Computed values

Crystal & Space group & Case & expt. & Theory & Remark & Calculated minimum direct energy gap [eV] \\
\hline
Sn₂Ge₂Se₃Te & Pm & freestanding sheet, 1-layer-thick film & - & optB88-vdW & - & 0.817 \\
SnGeO4 & Pmn21 & (100) surface, 4.6 Å film & - & HSE06@PBE & - & 1.495 \\
In₃Al₂GaN₆ (0 1 0) surface & Cm & film 10.0 angstroms in thickness & - & DFT (PBEsol) & - & 0.930 \\
GeSb₂SeTe₃ & R3m & - & - & HSE06 hybrid DFT & - & 0.570 \\
Ba₂CaB₂O₆ (1 0 0) surface & C2/m & film 4.2 angstroms in thickness & - & DFT (PBEsol) & - & 2.244 \\
GaBAs₂ (112̄0) surface & R3m & film 7.4 angstroms in thickness & - & HSE03 & - & 1.533 \\
CuInTe2 & I-42d & (110) surface, 6.5 Å film & bulk CuInTe2 (chalcopyrite, I-42d): band gap = 0.95 eV (298 K) & HSE06 hybrid DFT & - & 1.372 \\
Mg₄H₂O₅ & P3̄m1 & freestanding sheet, 1-layer-thick film & - & r2SCAN+rVV10 & - & 3.298 \\
Ga2PSb & - & (11-20) film, about 8 Å thick, with As for the outermost Sb & - & HSEsol & - & 1.938 \\
titania (0 1 0) surface & Pnma & film 7.5 angstroms in thickness & bulk TiO2 (anatase, I41/amd): smallest direct gap = 3.5 eV & HSE06 hybrid DFT & - & 4.930 \\
stishovite (silicon dioxide) & P4₂/mnm & (1 0 0) surface, film 10.5 angstroms in thickness & bulk SiO2 (P42/mnm): optical gap = 8.75 eV (single crystal, 290 K, optical absorption threshold) & DFT (PBEsol) & - & 4.638 \\
YZnPO (112̄0) surface & R3̄m & film 5.8 angstroms in thickness & - & DFT (PBE) & - & 1.327 \\
KNaTe & Pnma & (001) surface, 13.9 Å film & - & HSE06@PBE & - & 2.535 \\
hafnium dioxide (0 0 1) surface & Pbca & film 5.1 angstroms in thickness & bulk HfO2 (phase not stated): smallest direct gap = 5.9 eV & DFT (PBE) & - & 3.260 \\
ordered Ga₀.₂Al₀.₈P & R3m & - & - & DFT (PBE) & - & 2.089 \\
LiInO2 & I41/amd & (001) surface, 4.6 Å film & - & HSE06@PBE & - & 2.625 \\
Ga3PAs2 & Imm2 & (010) surface, 12.0 Å film & - & HSE06@PBE & - & 1.794 \\
zinc-blende magnesium selenide (1 1 0) surface & - & film 10.5 angstroms in thickness & bulk MgSe (zinc blende, F-43m): band gap = 4.05 eV (300 K) & DFT (PBE) & - & 2.730 \\
Mg5S3Se2 & R3m & (11-20) surface, 8.2 Å film & - & HSE06 hybrid DFT & - & 3.982 \\
ordered SnSe₀.₅Te₀.₅ & P2₁/m & freestanding sheet, 1-layer-thick film & - & r2SCAN+rVV10 & - & 1.136 \\
InGaSeTe & R3m & freestanding sheet, 2 monolayers & - & DFT-LDA & doubtful: the gap is so narrow that the bands may be crossed or inverted & 0.118 \\
beta-lead difluoride (1 1 1) surface & - & film 6.9 angstroms in thickness & bulk PbF2 (CaF2 type, Fm-3m): band gap = 5.0 eV (approximate) & HSE06 hybrid DFT & - & 6.008 \\
wurtzite mercuric telluride (101̄0) surface & - & film 16.0 angstroms in thickness & bulk HgTe (F-43m): band gap = 0.0 eV (300 K) & HSE06 hybrid DFT & - & 0.778 \\
Pb₆SeS₅ (0 1 0) surface & C2/m & film 19.2 angstroms in thickness & - & HSE06 hybrid DFT & - & 0.781 \\
K4ZnP2 & R-3m & (11-20) surface, 8.5 Å film & - & HSE06 hybrid DFT & - & 0.794 \\
orthorhombic zinc germanium dinitride (1 0 0) surface & - & film 11.0 angstroms in thickness & bulk ZnGeN2 (Pna21): band gap = 3.2 eV (powder, diffuse reflectance at room temperature) & PBE+D3 & - & 1.112 \\
ordered Al₀.₅Ga₀.₅Cl₃ & C2 & freestanding sheet, 1-layer-thick film & - & PBE0@PBE & - & 6.149 \\
Na3In2CoO6 & C2/m & - & - & HSE06 hybrid DFT & - & 4.299 \\
Ge5STe4 & Cm & (010) surface, 8.2 Å film & - & HSE06@PBE & doubtful & 1.121 \\
AlBN2 & Pmc21 & (010) surface, 5.0 Å film & - & HSE06 hybrid DFT & - & 4.087 \\
PbCdTe2 & R-3m & (11-20) surface, 4.4 Å film & - & DFT (PBEsol) & - & 1.406 \\
SrPbF₄ & R3̄m & - & - & HSE06@PBE & - & 6.277 \\